First-principles data

zinc-blende InP (F-43m) by PET-MAD-S 1.6 (machine-learned potential) → shear modulus (Hill average) 29.83 GPa, Young's modulus (Hill average) 77.53 GPa, elastic constant C11 89.17 GPa, elastic constant C12 52.09 GPa, elastic constant C44 41.03 GPa, Poisson's ratio (Hill average) 0.299; vs observed: shear modulus 34 GPa, Young's modulus 89 GPa, C11 101.1 GPa (298 K), C12 57.6 GPa (single crystal, 298 K), C44 45.6 GPa, Poisson's ratio 0.292 (isotropic average of measured elastic constants)
Al2NP (P3m1, No. 156), point defect C_P, 1 in 9 by MACE-MPA-0 (machine-learned potential) → substitution energy 0.81 eV
ZrTiO4 (P21/m), (010) surface, 5.8 Å film by r2SCAN → electron affinity 3.31 eV
half-Heusler MnCoSb (F-43m, No. 216), point defect Ni_Co, 1 in 8 by PBE (remark: doubtful: the average over energy may be far from the value at the Fermi level itself, and can even change the other way) → spin polarisation near the Fermi level 67.03 %